[GGA-PBEsol] Y3TiN in Pm-3m (remark: doubtful): average volume per atom = 21.8 Å³ per atom
[DFT-LDA] CrLiTe₂ in P3̄m1, ↑↑ spin arrangement: maximum spin magnetic moment on a single atom = 3.003 μB [measured: CrLiTe2 (P-3m1): ordered moment 3.09 μB (for Cr, 1.8 K, neutron powder diffraction)]
[r²SCAN] SnTa₈ in I4/mmm: formation enthalpy = -0.01 eV atom⁻¹
[PBE0] Pt₂TiS₅Se in Cm: theoretical minimum direct band gap = 2.048 eV
[SCAN] Co₃PtZr₂Si₄ in P4̄m2: theoretical VBM–CBM gap = 0.00 eV
[DFT-LDA] KH2I in P21/m: electron effective mass = 0.47 m₀
[GGA-PBEsol] SnCu₆ in R3̄m: formation enthalpy = 0.03 eV atom⁻¹
[r²SCAN] gold(III) bromide in R3̄m: crystallographic density Dx = 5.951 g cm⁻³, average nearest-neighbor distance ⟨dNN⟩ = 2.666 Å, lattice parameter a = 4.127 Å, unit-cell edge length c = 24.79 Å, average Au-site bond length (6 nearest neighbors) = 2.825 Å